Crystal	Symmetry	System	Theory	Remark	Highest phonon wavenumber at q = 0 (without LO–TO splitting) [cm-1]	expt.
Pb$_2$TiRuO$_6$	P4/mmm	-	PBE	without LO-TO splitting	645	-
cubic indium arsenide	F$\bar{4}$3m	+4.5% shear, axes [001] and [110]	GFN1-xTB (tight binding)	without LO-TO splitting	229	unstrained InAs (F-43m): highest zone-centre phonon = 216.3 cm⁻¹ (Raman line scan)
rock-salt CsBr	Fm-3m	-	PBEsol	without LO-TO splitting	72	CsBr (Pm-3m): highest zone-centre phonon = 76.39 cm⁻¹ (measured phonon dispersion)
CaZnO$_2$	P3m1	-3% isotropic strain within the (11$\bar{2}$0) plane	LDA	without LO-TO splitting	551	-
zinc-blende GaAs	F-43m	+0.75% biaxial strain in the (110) plane	PBE	without LO-TO splitting	249	unstrained GaAs (F-43m): highest zone-centre phonon = 267.5 cm⁻¹ (zone-centre TO phonon)
ordered AlAs$_{0.4}$Sb$_{0.6}$	I$\bar{4}$m2	+1.5% biaxial strain in (001), no Poisson relaxation	SevenNet-l3i5 (machine-learned potential)	without LO-TO splitting	316	-
4H-silicon carbide	-	+2% axial strain along [11$\bar{2}$0] at fixed cross-section	GFN1-xTB (tight binding)	without LO-TO splitting	745	unstrained SiC (3C (zinc blende), F-43m): highest zone-centre phonon = 797.5 cm⁻¹ (292 K, FTIR reflectance)
WNi2Al	Fm-3m	at 4 GPa	PET-OMAD-S (machine-learned potential)	without LO-TO splitting	314	-
RbCaInP$_2$	P$\bar{4}$m2	-1.2% isotropic strain within the (001) plane	MACE-MPA-0 (machine-learned potential)	without LO-TO splitting	277	-
Cd3Zn3STe5	Cm	-	Stillinger-Weber (force field)	without LO-TO splitting	389	-
ordered Mg$_{0.5}$Zn$_{0.5}$O	P3m1	+1.6% isotropic strain within the (0001) plane	rigid-ion Morse (force field)	without LO-TO splitting	625	-
ErAs (erbium arsenide)	Fm$\bar{3}$m	-	PBEsol	without LO-TO splitting	168	-
SrPbRu$_2$O$_6$	I$\bar{4}$2m	-	SevenNet-l3i5 (machine-learned potential)	without LO-TO splitting	549	-
MgSnP2	I-42d	-	PBEsol	without LO-TO splitting	359	-
CuPt-ordered Ga$_{0.5}$Al$_{0.5}$As	R3m	+3% axial strain along [0001] at fixed cross-section	PBE	without LO-TO splitting	335	-
PtS$_2$ (platinum disulfide)	-	sheet, in the unit cell of PtSe$_2$	PET-OMAD-S+D3(BJ) (machine-learned potential)	without LO-TO splitting	326	-
Zr$_2$TaCo$_3$	Cm	-	PET-OMat-S (machine-learned potential)	without LO-TO splitting	285	-
TiAl (titanium aluminide)	P$\bar{6}$m2	-	LDA	without LO-TO splitting	354	-
Al4PAs2Sb	Pmm2	-	GFN1-xTB (tight binding)	without LO-TO splitting	413	-
WSnO$_4$	P4/mmm	-	MACE-MPA-0 (machine-learned potential)	without LO-TO splitting	621	WSnO4 (Pnna): highest zone-centre phonon = 778 cm⁻¹ (powder, micro-Raman spectroscopy)
CuAlO2	P3m1	-	MACE-MPA-0 (machine-learned potential)	without LO-TO splitting	786	CuAlO2 (delafossite, R-3m): highest zone-centre phonon = 767 cm⁻¹ (powder, Raman spectroscopy)
LaIn$_3$	Pm$\bar{3}$m	in the unit cell of LuIn$_3$	PBEsol	without LO-TO splitting	179	-
WMoCSi	Pmm2	-	PET-OMAD-S (machine-learned potential)	without LO-TO splitting	575	-
CaCdGeP$_2$	P6$_3$mc	uniaxial strain ∥ [11$\bar{2}$0]: -2%	PBEsol	without LO-TO splitting	308	-